Simulation summary

## CsCd4P2As [P4/mmm, No. 123]
PBEsol+D3(BJ) results
formation energy: -0.16 eV/atom

## Cs2NaTlF6 [Fm-3m, No. 225]
B3LYP results
remark: without LO-TO splitting
highest zone-center phonon frequency: 442 cm-1

## ordered CoSi0.75Ge1.25 [P-43m, No. 215]
DFT-HSE06 results
remark: doubtful: it includes the strain energy of another functional's geometry
formation energy: -0.06 eV/atom

## AgAlSn [F-43m, No. 216]
DFT-HSE06 results
remark: without LO-TO splitting
highest zone-center phonon frequency: 167 cm-1

## Sc2SSe2 [Immm, No. 71]
DFT-PBEsol results
calculated smallest direct gap: 0.873 eV

## AgAuBi2O4 [C2/m, No. 12]
DFT-PBEsol results
hole mass (harmonic mean over directions): 1.487 m_e
shear modulus (Hill average): 19.21 GPa
Young's modulus (Hill average): 52.47 GPa
highest zone-centre vibration of the computed cell: 640.6 cm⁻¹
energy of mixing from AuBiO2 and AgBiO2 in the C2/m structure: -5.771 meV/atom
Poisson's ratio (Hill average): 0.365

## rhombohedral LaAlO3, (0001) in-plane biaxial strain of -3%
DFT-PBEsol results
lowest optical phonon at the zone centre (negative if imaginary): -95.05 cm⁻¹
mean electronic relative permittivity: 4.837
long-wavelength refractive index (mean over directions): 2.199
birefringence (extraordinary less ordinary index): -0.006
lab value: unstrained LaAlO3 (R-3c): refractive index 2 (at 1240 nm, spectroscopic ellipsometry); unstrained LaAlO3 (perovskite, R-3c): electronic permittivity 4.51 (single crystal, FTIR reflectivity with factorized TO-LO fit)

## SnSiGe4N8 [Pm, No. 6]
DFT-r2SCAN results
highest zone-centre vibration of the computed cell: 958.5 cm⁻¹
energy of mixing from SnSi5N8 and SnGe5N8 in the Pm structure: 20.30 meV/atom

## ramsdellite-type TiO2, under 20 GPa pressure
DFT-HSE06 results
calculated band gap: 3.48 eV
lab value: TiO2 (phase not stated) at ambient pressure: band gap 3.1 eV (approximate)

## TiAg2Sb [P4/mmm, No. 123]
BLYP results
formation energy: -0.01 eV/atom

## Li2Nb2Se3S [P3m1, No. 156], under uniaxial strain of -3% in the [11-20] direction
DFT-r2SCAN results
lowest optical phonon at the zone centre (negative if imaginary): 47.34 cm⁻¹

## NaLi2AcP2 [P-3m1, No. 164]
MACE-MPA-0 (machine-learned potential) results
formation energy: -0.91 eV/atom

## LaScNi2Sn2 [P-3m1], +2.25% shear strain between [11-20] and [0001]
MACE-MPA-0 (machine-learned potential) results
remark: without LO-TO splitting
highest zone-center phonon frequency: 220 cm-1

## Al2PSb [R3m], +1.5% uniaxial strain along [0001]
optB88-vdW results
energy relative to the unstrained cell: 2.027 meV/atom
uniaxial stress, positive in tension: 1.732 GPa

## FeNi5 [P-62m, No. 189]
HISS results
calculated band gap: 0.00 eV

## Sr6AsN [C2/m, No. 12], under uniaxial strain of -2% in the [100] direction
DFT-PBEsol results
density of states within about 0.2 eV of the Fermi level: 0.835 states/eV per atom
energy relative to the unstrained cell: 1.790 meV/atom
uniaxial stress, positive in tension: -0.632 GPa